DFT results

Formula, Symmetry, Case, Functional, Volume [Å³/atom], measured
tetragonal GeS2, P42/nmc, under an applied pressure of 1 GPa, PET-MAD-S 1.6+D3(BJ) (machine-learned potential), 21.6, GeS2 (I-42d) at ambient pressure: volume = 22.88 Å³/atom (diffraction)
monoclinic NiCu6, C2/m, uniaxially strained by -0.75% along [010], HSE06 hybrid DFT, 11.7, -